DFT results

compound  symmetry  theory  remark  formation energy from the elements [eV atom⁻¹]  experiment
AgY5  #123  SCAN  doubtful: it includes the strain energy of another functional's geometry  -0.10  -
Ba2ScO4  I4/mmm  SevenNet-0 (machine-learned potential)  -  -2.79  -
Hf2S2Se3Te3Zr2  #6  r2SCAN+D3(BJ)  -  -1.43  -
AlCuSTe  #9  PBEsol  -  -0.53  -
Al2BaGeIn  #44  SevenNet-l3i5 (machine-learned potential)  -  -0.32  -
CuGaNi  #38  HSE06  -  -0.15  -
Pb4Se4TeZn  #87  PBEsol  -  -0.43  -
C2NbTi  #160  SevenNet-0 (machine-learned potential)  -  -0.58  -
Al2PtRu  #225  RPA@r2SCAN  -  -0.92  -
O7Si2SnZr  #5  LAK  doubtful: it includes the strain energy of another functional's geometry  -2.93  -
As2Ga2In3P3  #160  PET-MAD-S 1.6+D3(BJ) (machine-learned potential)  -  -0.36  -
Pt6SnZr  #225  TPSS  doubtful: it includes the strain energy of another functional's geometry  -0.71  -
IrNbW2  #131  r2SCAN+SOC  -  -0.17  -
Al2N2RuTi3  #156  WC  doubtful: it includes the strain energy of another functional's geometry  -1.03  -
AuNaSe  #216  HSE06  -  -0.50  -
Cu2GeSiZr  #63  r2SCAN+SOC  -  -0.41  -
AsI6K2Tl  #146  SevenNet-l3i5 (machine-learned potential)  -  -0.91  -
CIrPdY2  #123  r2SCAN  -  -0.79  -
CsCdCl3  P63/mmc  HSE06  doubtful: it includes the strain energy of another functional's geometry  -1.64  CsCdCl3 (6-layer polytype, P63/mmc): formation enthalpy = -873 kJ/mol (powder, 298.1 K, solution calorimetry)
GaInMn2  #123  PBEsol  -  0.06  -
As3C2PV4  #6  rVV10  -  -0.33  -
Br3CsPd  #12  rSCAN  doubtful: it includes the strain energy of another functional's geometry  -1.16  -
La6P2SSe3  #5  BEEF-vdW  doubtful: it includes the strain energy of another functional's geometry  -1.95  -
HfLi2Ti  #99  HSE06  doubtful: it includes the strain energy of another functional's geometry  0.13  -